Calculated properties

orthorhombic strontium plumbate in Pnma, No. 62 / HSEsol / calculated minimum direct energy gap 1.52 eV; vs experiment: band gap = 1.76 eV (optical)
Hg₇InS₆Cl₅ in P1̄, No. 2, on the r2SCAN+rVV10 structure / PBEsol-1/2 / calculated minimum direct energy gap 2.47 eV
Ba2InSbSe5 in Cmc21 / PBE0 / calculated minimum direct energy gap 2.69 eV
TlHgCl₃ in Pnma, No. 62, on the r2SCAN+rVV10 structure / QSGW with the vertex / calculated minimum direct energy gap 4.78 eV; vs experiment: band gap = 2.74 eV (single crystal, 292 K, optical absorption edge)
B20 RuGe / RPBE / calculated minimum direct energy gap 0.23 eV; vs experiment: band gap = 0.15 eV (B20 cubic, ceramic, electrical resistivity)
BiVO₂(SeO₃)₂ in P2₁/c, No. 14 / r2SCAN0 / calculated minimum direct energy gap 4.85 eV
demicheleite-(Cl) (bismuth sulfochloride) / r2SCANh / calculated minimum direct energy gap 2.92 eV; vs experiment: band gap = 1.9 eV (powder)
cesium metavanadate in Pbcm, No. 57, on the r2SCAN structure / PBEsol-1/2 / calculated minimum direct energy gap 3.99 eV
Ba₅In₄Te₄S₇ in Imm2, No. 44, on the r2SCAN+rVV10 structure / r2SCAN0 / calculated minimum direct energy gap 2.97 eV; vs experiment: band gap = 2.13 eV (optical absorption edge)
orthorhombic barium iodide in Pnma, No. 62 / B3LYP / calculated minimum direct energy gap 5.04 eV
Na2Zn3(SeO3)4 in C2/c, on the r2SCAN structure / G₀W₀@PBE / calculated minimum direct energy gap 6.14 eV
Ba8Sn4S15 in Pca21 / revPBE+D3 / calculated minimum direct energy gap 2.00 eV; vs experiment: band gap = 2.31 eV (orthorhombic)
nickel niobate in Pbcn, No. 60 / B3LYP / calculated minimum direct energy gap 4.64 eV; vs experiment: band gap = 2.2 eV (columbite-type orthorhombic)
alpha-boron suboxide / HSEsol / calculated minimum direct energy gap 2.83 eV
LiCu₃TiS₄ in P4̄3m, No. 215 / HSEsol / calculated minimum direct energy gap 3.07 eV
indium(III) chloride in C2/m, No. 12 / PBE0 / calculated minimum direct energy gap 5.94 eV
orthorhombic calcium bromide / HSEsol / calculated minimum direct energy gap 5.84 eV
γ-copper(I) bromide in F4̄3m, No. 216, on the r2SCAN structure / TASK / calculated minimum direct energy gap 1.79 eV; vs experiment: band gap = 3.08 eV
monoclinic cupric oxide / r2SCAN0 / calculated minimum direct energy gap 4.54 eV
Sr2CaWO6 in P21/c / DFT (PBE) / calculated minimum direct energy gap 3.20 eV; vs experiment: band gap = 3.51 eV (double perovskite, powder, optical gap quoted from earlier work)
antifluorite potassium oxide / HSEsol / calculated minimum direct energy gap 3.79 eV
trirutile magnesium tantalate / HSE06+D3 / calculated minimum direct energy gap 4.58 eV; vs experiment: band gap = 4.28 eV (absorption edge in optical transmission)
cesium iodate in R3m, No. 160 / PBE0 / calculated minimum direct energy gap 5.27 eV; vs experiment: band gap = 4.2 eV (powder)
o-lithium borohydride / PBE0 / calculated minimum direct energy gap 9.07 eV